DFT results

We ran PBE+D3(BJ) on ordered Mg₀.₂Zn₀.₈O (space group R3m) and found that its calculated E_g is 0.94 eV. In experiments on Mg0.2Zn0.8O (wurtzite, P63mc), the band gap is 3.58 eV (film, 300 K, UV-Vis transmittance and reflectance).